DFT results

| compound | space group | system | functional | remark | result | observed |
|---|---|---|---|---|---|---|
| CdMgO3Zn | Imm2, orthorhombic | - | MACE-MPA-0 (machine-learned potential) | - | enthalpy of formation -1.81 eV/atom | - |
| GdSi4Y | I-4m2, tetragonal | - | PBEsol | - | N(E) within ~0.2 eV of EF 0.474 states/eV per atom; spin polarisation near the Fermi level -13.20 %; largest single-site spin moment (m_max) 6.722 μB | - |
| Nb2TiVSe8 | C2/m | -0.75% biaxial strain in the (001) plane | r²SCAN | - | calculated bandgap energy 0.00 eV | - |
| MnO4Pd3 | Pm-3n, cubic | - | PBE+U | - | enthalpy of formation -1.07 eV/atom | - |
| IrLaSi3 | I4mm, tetragonal | (110) biaxial strain, ε = -0.75% | r²SCAN | - | volume 18.0 Å^3/atom | unstrained IrLaSi3 (I4mm): volume = 18.04 Å³/atom (diffraction) |
| GaSnZr6 | P-6m2, hexagonal | (0001) biaxial strain, ε = -2% | PET-OMat-S (machine-learned potential) | - | E_strain 10.92 meV atom⁻¹; mean biaxial stress (tension positive) -4.136 GPa | - |
| RuCo2PtSi8 | Pmmm | - | PBE | doubtful: it includes the strain energy of another functional's geometry | enthalpy of formation -0.36 eV/atom | - |
| zinc-blende HgSe | F-43m | - | PBEsol | - | volume 29.0 Å^3/atom | volume = 28.15 Å³/atom (diffraction) |
| Al3AsP2 | Imm2, orthorhombic | uniaxial strain ε = -2.25% along [001] | HSE06@PBE | - | calculated direct band gap 2.278 eV | - |
| zincblende Si0.5Ge0.5 | - | - | PET-OMAD-S (machine-learned potential) | - | bulk modulus B0 77 GPa | - |
| C2SiTi | Pmm2, orthorhombic | - | PET-MAD-S 1.6 (machine-learned potential) | doubtful: it includes the strain energy of another functional's geometry | enthalpy of formation 0.30 eV/atom | - |
| tetragonal perovskite KNbO3 | - | - | WC | doubtful: it includes the strain energy of another functional's geometry | total-energy difference E − E_Amm2 2.29 meV atom⁻¹ | - |
| CoFe | Cmmm | - | r²SCAN | doubtful: it includes the strain energy of another functional's geometry | total-energy difference E − E_R-3m -153.2 meV atom⁻¹ | - |
| CGe3Si2 | P3m1, trigonal | (11-20) biaxial strain, ε = +1% | PBEsol | - | N(E) within ~0.2 eV of EF 0.088 states/eV per atom; E_strain 2.144 meV atom⁻¹; mean biaxial stress (tension positive) 1.994 GPa | - |
| hexagonal MoP | - | uniaxial strain ε = -0.8% along [0001] | RPBE+SOC | - | N(E) within ~0.2 eV of EF 0.392 states/eV per atom; ⟨vF⟩ 6.161 10⁵ m/s | - |
| TiCoAgAl | P4mm | -3.6% biaxial strain in the (001) plane | PBE | - | volume 14.3 Å^3/atom | - |